Formula, Space group, System, Method, Remark, Result, experiment
ordered Mg0.75Zn0.25O, Pm-3m, uniaxial strain ∥ [111]: -1.2%, rigid-ion Morse (force field), -, "energy relative to the unstrained cell 1.143 meV/atom; uniaxial stress, positive in tension -3.219 GPa", -
AlGa2N3, P3m1, (0001) in-plane biaxial strain of +4.5%, HSE06@PBE, -, calculated band gap 2.87 eV, "AlGa2N3 (alloy, P63mc): band gap = 4.09 eV (film, photoluminescence peak)"
Al2InSc2N5, I4/mmm, "under uniaxial strain of +2% in the [001] direction, other dimensions fixed", GGA-PBEsol, doubtful, hole mass (harmonic mean over directions) 0.317 m_e, -
ordered Al0.75In0.25N, C2/m, -, r²SCAN, -, calculated band gap 3.58 eV, -
TaSiC2, Pm, -, revPBE, -, calculated band gap 0.00 eV, -
Al2GaPAs2, P3m1, (0001) in-plane biaxial strain of +1.5%, GFN1-xTB (tight binding), -, "energy relative to the unstrained cell 4.202 meV/atom; mean in-plane stress, positive in tension 1.927 GPa", -
Hf2ZrO6, I4/mmm, -, GGA-PBEsol, -, formation energy -3.59 eV per atom, -
Ga8PAs6Sb, Pmm2, -, GLLB-SC, -, hole mass (harmonic mean over directions) 0.111 m_e, -
chromium diselenide, -, 2D sheet, GGA-PBE, -, density of states within about 0.2 eV of the Fermi level 0.785 states/eV per atom; spin polarisation near the Fermi level 85.48 %; mean in-plane Young's modulus of the sheet 48.86 N/m; largest spin moment on one atom 2.357 μB, -
β-tungsten monoboride, Cmcm, -, GGA-PBEsol, -, density of states within about 0.2 eV of the Fermi level 0.400 states/eV per atom; mean Fermi velocity 6.643 10⁵ m/s, -
TaP4, P4/mmm, -, MACE-MPA-0 (machine-learned potential), -, volume 16.8 Å³ per atom, -
CoFe6Mn, P4/mmm, "P4/mmm ordered phase, 100% dissimilar pairs", LDA, -, net magnetic moment 2.01 μB per atom, -
Ge2Sb2SeSTe3, Cm, -, r²SCAN, -, shortest distance from S to its first shell of neighbours 2.514 Å; longest distance from S to its first shell of neighbours 2.564 Å, -
Sn2ZrPb3O9, Pmm2, (001) in-plane biaxial strain of +1%, GGA-PBEsol, doubtful, hole mass (harmonic mean over directions) 1.702 m_e, -
NiCu, Pmmn, -, GGA-PBEsol, -, lattice constant a 2.481 Å; lattice constant b 4.077 Å; lattice constant c 4.303 Å; density 9.328 g/cm³; mean distance to the nearest neighbour 2.458 Å; shortest distance from Ni to its first shell of neighbours 2.458 Å, -
TaSi2C3, P3m1, "+1% biaxial strain in the (11-20) plane, other dimensions held", GGA-PBE, -, "density of states within about 0.4 eV of the Fermi level 0.290 states/eV per atom; energy relative to the unstrained cell 3.627 meV/atom; mean in-plane stress, positive in tension 4.887 GPa", -